Simulation summary

1. trigonal MgCd2Se3 (magnesium cadmium selenide) [#156], iodine at the selenium position (I_Se) (next to 4 Cd), 1 out of 12: PBE a 4.394 Å, cell parameter along the c axis 10.77 Å, avg. dopant–NN distance (4 neighbors) 3.051 Å, volume change per atom 4.093 %
2. tetragonal In3P2Sb [#119]: PBEsol a 4.318 Å, cell parameter along the c axis 18.20 Å, density ρ 5.169 g/cm^3, mean nearest-neighbor separation 2.610 Å, shortest interatomic distance 2.577 Å
3. orthorhombic Co-Ni-Al compound CoNi3Al4 [#69], cadmium at the aluminum position (Cd_Al) (site 1 of 3), dopant: Cd, 6.25%: PBE a 5.776 Å, unit-cell parameter b 8.226 Å, cell parameter along the c axis 16.47 Å, avg. dopant–NN distance (8 neighbors) 2.620 Å, volume change per atom 1.924 %
4. Cd3HgTe4 [P3m1]: PBEsol a 4.591 Å, cell parameter along the c axis 30.10 Å
5. tausonite (SrTiO3), lanthanum at the strontium position (La_Sr), dopant: La, 14.3%: PBE a 3.941 Å, avg. dopant–NN distance (12 neighbors) 2.741 Å, volume change per atom 0.212 %
6. trigonal TaNbC2 (tantalum niobium carbide) [#164]: PBE a 3.708 Å, cell parameter along the c axis 8.869 Å
7. B2 ScCu: PBE a 3.253 Å, density ρ 5.236 g/cm^3, mean nearest-neighbor separation 2.817 Å, mean nearest-neighbour (NN) distance of copper for a coordination number of 8 2.817 Å; vs experiment: a = 3.257 Å (experimental lattice constant quoted from earlier work)
8. Cr, thin film exposing the (111) face, around 7 Å in thickness: PBEsol a 3.981 Å, mean nearest-neighbor separation 2.287 Å, out-of-plane distance between the outermost atoms 6.025 Å
9. rhombohedral ScIn2AlO6 (scandium indium aluminum oxide) [#146], zinc at the indium position (Zn_In) (site 2 of 2), dopant: Zn, 25%: PBEsol a 5.228 Å, cell parameter along the c axis 13.98 Å, avg. dopant–NN distance (6 neighbors) 2.151 Å, volume change per atom -1.790 %
10. cubic Rb2MoAgCl6 (rubidium molybdenum silver chloride) [#225]: PBEsol a 10.13 Å
11. RuIrCo3 [Cm], Cu substituting for Ru, 14.3% Cu: PBEsol a 8.359 Å, unit-cell parameter b 2.579 Å, cell parameter along the c axis 6.207 Å, avg. dopant–NN distance (12 neighbors) 2.547 Å, volume change per atom -0.185 %
12. Co7Cu3 [Amm2]: PBEsol a 4.010 Å, unit-cell parameter b 2.454 Å, cell parameter along the c axis 21.64 Å
13. tetragonal Pd8PI [#81]: PBE a 5.303 Å, cell parameter along the c axis 5.889 Å, density ρ 10.12 g/cm^3, mean nearest-neighbor separation 2.409 Å, mean nearest-neighbour (NN) distance of phosphorus for a coordination number of 8 2.386 Å
14. monoclinic ScInN2 (scandium indium nitride) [#10], carbon at the nitrogen position (C_N) (site 3 of 4), 1 out of 12: r²SCAN a 5.617 Å, unit-cell parameter b 3.252 Å, cell parameter along the c axis 8.020 Å, avg. dopant–NN distance (6 neighbors) 2.316 Å, volume change per atom 0.992 %
15. orthorhombic LaSb2 (lanthanum antimonide) [#64]: PBEsol a 6.323 Å, unit-cell parameter b 6.205 Å, cell parameter along the c axis 18.04 Å, density ρ 7.179 g/cm^3, mean nearest-neighbor separation 3.045 Å, shortest interatomic distance 2.844 Å; vs experiment: a = 6.32, b = 6.17, c = 18.57 Å (powder, 300 K, X-ray diffraction, on the paper's own axes)
16. vacancy-ordered double perovskite Cs2SnCl6: r²SCAN a 10.46 Å, density ρ 3.469 g/cm^3, mean nearest-neighbor separation 2.731 Å, shortest interatomic distance 2.454 Å; vs experiment: a = 10.372 Å (cubic vacancy-ordered perovskite, powder XRD)
17. α-Zr: LDA a 3.155 Å, cell parameter along the c axis 5.073 Å; vs experiment: a = 3.231, c = 5.148 Å
18. β-Si3N4 [#176]: PBE a 7.661 Å, cell parameter along the c axis 2.925 Å; vs experiment: a = 7.606, c = 2.909 Å (β)
19. chalcopyrite CuGaSe2 [I-42d], Ag substituting for Cu, 1 in 8: PBEsol a 5.616 Å, cell parameter along the c axis 11.10 Å, avg. dopant–NN distance (4 neighbors) 2.553 Å, volume change per atom 1.634 %
20. monoclinic Zr2TiPtSi4 (zirconium titanium platinum silicide) [#6], arsenic at the silicon position (As_Si) (site 2 of 4), with 12.5% arsenic and -2% equibiaxial strain parallel to (001) in the ordered crystal's frame: PBEsol a 4.974 Å, unit-cell parameter b 3.655 Å, cell parameter along the c axis 7.212 Å, avg. dopant–NN distance (9 neighbors) 2.801 Å, volume change per atom 2.151 %
21. rhombohedral Pt-Cu-Al compound Pt3CuAl4 [#146], indium at the aluminum position (In_Al) (next to 1 Cu and 6 Pt), 1 out of 16: PBEsol a 6.879 Å, cell parameter along the c axis 8.443 Å, avg. dopant–NN distance (7 neighbors) 2.713 Å, volume change per atom 1.672 %
22. tetragonal La3YAs4 (lanthanum yttrium arsenide) [#139], scandium at the yttrium position (Sc_Y), 1 out of 4: LDA a 5.979 Å, cell parameter along the c axis 11.91 Å, avg. dopant–NN distance (6 neighbors) 2.898 Å, volume change per atom -0.744 %
23. orthorhombic Al4PAs3 [#38]: PBEsol a 3.978 Å, unit-cell parameter b 7.952 Å, cell parameter along the c axis 11.24 Å
24. Ba3HfTi2O9 [Cmm2], F substituting for O (next to 2 Hf), 1 in 18: PBEsol a 5.700 Å, unit-cell parameter b 17.07 Å, cell parameter along the c axis 4.084 Å, avg. dopant–NN distance (2 neighbors) 2.120 Å, volume change per atom -0.260 %